Cu9Zn2Si2 in I-43m was studied in DFT-r2SCAN, where its magnetic moment equals 0.00 Bohr magnetons per atom.
CuAl4 in I4/m (spin-orbit: if heavy) was studied in DFT-r2SCAN, where its minimum over directions of the phonon-limited resistivity ρ at 300 K (r2SCAN, with SOC correction if any) equals 4.07 μΩ-cm, its r2SCAN electrical resistivity anisotropy ratio (max/min, including any SOC correction) equals 1.20, its r2SCAN Ziman electron-phonon resistivity at 77 K, SOC-corrected where applicable equals 0.63 μΩ-cm, its r2SCAN phonon-limited temperature coefficient of resistivity α at 300 K with any correction for spin-orbit coupling equals 0.380 % per K, its r2SCAN Drude scattering time τ of electrons at 300 K, including any SOC correction equals 10.8 fs and its unscreened free-carrier plasma energy (r2SCAN meta-GGA, any SOC correction included) equals 9.96 eV.
Within r2SCAN+rVV10, Ti(NO3)4 (titanium tetranitrate) in P21/c is found to have a modulus of rigidity (G) of 7 GPa and a modulus of elasticity of 19 GPa.
Experimentally, SrPd3O4 (Pm-3n) has a band gap of 0.22 eV (cubic NaPt3O4-type, ceramic, transport measurements). Within DFT-HSE06, SrPd3O4 in Pm-3n is found to have a calculated minimum direct band gap of 0.32 eV, a density ρ of 7.94 g/cm³ and an energy relative to the most stable decomposition products of -47 meV atom⁻¹.
Within Boltzmann transport at a constant relaxation time (r2SCAN's bands fitted to HSE06's, with spin-orbit coupling), ordered Cs0.5Na0.5SnSb in P3m1 (temperature: 600, bands: hse06, doping: 19) is found to have a thermoelectric power from the band structure alone for 10¹⁹ holes/cm³ at 600 K of 217 uV/K, a conductivity mass of holes (p = 10¹⁹ cm⁻³, T = 600 K) of 0.27 m₀, a complexity factor at 600 K under 10¹⁹ cm⁻³ hole doping of 1.1, a p-type power factor maximised over carrier concentration at 600 K for a 10 fs scattering time of 7.1 μW/(cm K²), a best-axis power factor S²σ at optimal hole doping at 600 K for a relaxation time of 10 fs of 13.4 μW/(cm K²) and a p-type PF_best/PF_worst at 600 K and the optimal doping for the best axis of 3.6.
ordered LaSe0.75S0.25 in Pm-3m was studied in r2SCAN+rVV10, where its width of the hyperbolic energy window equals 0.00 eV, its metric chroma (C*) equals 14, its CIELAB L* equals 58, its CIELAB a* equals 11, its b* value equals 9 and its plasma energy (minimum over polarisation directions) equals 5.52 eV.
Within Boltzmann equation in r2SCAN, zinc-blende beryllium telluride is found to have a wave-like tunneling fraction of the lattice thermal conductivity at 300 K from the Boltzmann transport equation with r2SCAN of 0.23 %, a max/min LTC anisotropy at 300 K (DFT-r2SCAN + BTE) of 1.00, a lattice thermal conductivity along the least conductive direction at 300 K (BTE, r2SCAN) of 77.32 W/(m K), a mean fractional phonon linewidth at T = 300 K from r²SCAN Boltzmann transport calculations of 0.23 % and an orientationally averaged κ_lat at 300 K from r2SCAN of 77.3 W/(m K).
The (0001) surface of Ti4Ag9C3 in P-3m1 was studied in DFT-r2SCAN, where its surface formation energy equals 0.87 J/m2.
Within DFT-r2SCAN, a (010) slab of RbCuS4 in C2/c is found to have a valence band maximum below the vacuum level of 4.21 eV.
Rb2HgGe in Cmcm was studied in r2SCAN+rVV10, where its magnetic moment equals 0.00 Bohr magnetons per atom.
C12H11BNF3 in P1 was studied in r2SCAN+D4, where its cell volume per atom equals 10.1 A^3/atom.
GaO in Amm2 was studied in DFT-r2SCAN, where its B_0 equals 76 GPa.
Within DFT-r2SCAN, KNaBaGa2O2N2 in P2/m is found to have a formation energy from the elements of -1.25 eV per atom.
Within DFT-r2SCAN, a (110) slab of HfSnGeO6 in P42nm is found to have a valence band maximum below the vacuum level of 7.87 eV.
Within r2SCAN+rVV10, BaCuTeF in P4/nmm is found to have a cell volume per atom of 22.5 A^3/atom.
Ra6IrPt in R3 was studied in r2SCAN with the coupling to phonons, where its electronic heat capacity coefficient γ_el (r2SCAN functional) equals 15.90 mJ/(mol K²).